crystal & symmetry & case & functional & remark & result & experiment \\
\hline
alpha-aluminium fluoride & - & biaxially strained by -3% in the (0001) plane & DFT-PBEsol & - & strain normal to the (0001) plane 1.122 % & - \\
BaAuSF & P4/nmm, #129 & - & LAK & - & mean electron effective mass 0.43 electron masses & - \\
TiAgCu2 & I-4m2 & - & EAM (force field) & doubtful: it relaxed to a cell whose proportions differ from the given one's by over 8% & elastic constant C11 115.2 GPa; elastic constant C12 118.7 GPa; elastic constant C13 101.0 GPa; elastic constant C33 148.3 GPa; elastic constant C44 49.31 GPa & - \\
ZrRuSb & F-43m & - & PET-OMAD-S (machine-learned potential) & - & longitudinal speed of sound in a polycrystal 4.396 km/s; transverse speed of sound in a polycrystal 1.707 km/s; elastic Debye temperature 210.6 K & - \\
B2 RuTi & Pm-3m, #221 & - & DFT-PBEsol & - & elastic constant C44 93.36 GPa; Drude plasma energy (mean over directions) 4.970 eV; resistivity times mean free path, ρλ (mean over directions) 14.53 10⁻¹⁶ Ω m²; Poisson's ratio (Hill average) 0.287; longitudinal speed of sound in a polycrystal 6.682 km/s; transverse speed of sound in a polycrystal 3.655 km/s & - \\
MoSiC2 & R3m, #160 & - & DFT-PBEsol & - & lowest optical phonon at the zone centre (negative if imaginary) 134.8 cm⁻¹ & - \\
ordered Sc0.5In0.5N & P4/mmm, #123 & biaxially strained by -1% in the (001) plane & PET-OMat-S (machine-learned potential) & doubtful & mean lattice thermal conductivity at 300 K 13.84 W/(m K); lattice thermal conductivity across the c axis at 300 K 15.65 W/(m K); lattice thermal conductivity along the c axis at 300 K 10.21 W/(m K); mean lattice thermal conductivity at 300 K with a single isotope of each element 13.85 W/(m K) & - \\
PtCu2Al & Fm-3m, #225 & - & MACE-MPA-0 (machine-learned potential) & - & formation energy -0.35 eV per atom & - \\
germanium carbide & R-3m, #166 & - & DFT-PBEsol & - & lowest optical phonon at the zone centre (negative if imaginary) 129.7 cm⁻¹; mean lattice thermal conductivity at 300 K 142.5 W/(m K); lattice thermal conductivity across the c axis at 300 K 153.3 W/(m K); lattice thermal conductivity along the c axis at 300 K 120.9 W/(m K); mean lattice thermal conductivity at 300 K with a single isotope of each element 211.1 W/(m K) & - \\
fluorite silicon dioxide & - & - & DFT (LDA) & - & formation energy -2.05 eV per atom & SiO2 (low quartz (α-quartz), P3121): formation enthalpy = -910.9 kJ/mol (298 K) \\
Al3Cu & Pm-3m, #221 & - & DFT (LDA) & - & volume 14.3 Å³ per atom & - \\
SrSi & Cmcm & - & DFT-PBEsol & - & volume 26.7 Å³ per atom & volume = 27.64 Å³/atom (diffraction) \\
γ-molybdenum monocarbide & P-6m2, #187 & +1.5% uniaxial strain parallel to [11-20] & DFT-PBEsol & - & electron-phonon coupling constant λ 0.177; electrons' mean free path at 300 K 22.53 nm & unstrained MoC (phase not stated): electron–phonon coupling constant = 0.67 \\
TiIrCoAl & P4mm, #99 & - & DFT-PBEsol & doubtful & net magnetic moment 0.20 μB per atom & - \\
scheelite-type PbWO4 & I41/a & - & vdW-DF2 & - & formation energy -2.33 eV per atom & formation enthalpy = -268.1 kcal/mol (stolzite) \\
hexagonal sodium antimonide & - & - & GLLB-SC & - & hole mass (harmonic mean over directions) 0.450 m_e & - \\